- HfWO4 (space group P2_1, monoclinic), (001) plane strained biaxially by +3%, remaining dimensions unchanged: PET-MAD-S 1.6 (machine-learned potential) energy relative to the unstrained cell 29.56 meV/atom, mean in-plane stress, positive in tension 13.61 GPa
- L10 CoPt (space group P4/mmm), spins alternating (001) planes: PBEsol lattice constant a 2.674 Å, lattice constant c 3.596 Å, density 16.41 g/cm³, mean distance to the nearest neighbour 2.609 Å; vs measured: CoPt (P4/mmm): a = 2.691, c = 3.684 Å (diffraction); CoPt (phase not stated): density 15.7 g/cm³ (X-ray density)
- Hg2PBr (space group R-3m, rhombohedral): PBE+D3(BJ) volume 24 Å³ per atom
- KLiBi2O6 (space group R32, rhombohedral), -1% [1-100] uniaxial strain: SCAN calculated smallest direct gap 0.359 eV
- PtPdVSi (space group Pmc21): WC calculated band gap 0.0 eV
- cubic caesium silver bismuth bromide: HSE06@PBE calculated band gap 2.1 eV; vs measured: band gap 2.02 eV
- AlGa5As6 (space group Cm): GFN1-xTB (tight binding) volume 24 Å³ per atom
- AlAs (aluminium arsenide) (space group Cmcm, orthorhombic): WC (remark: doubtful: it includes the strain energy of another functional's geometry) energy relative to the zinc blende structure 212.7 meV/atom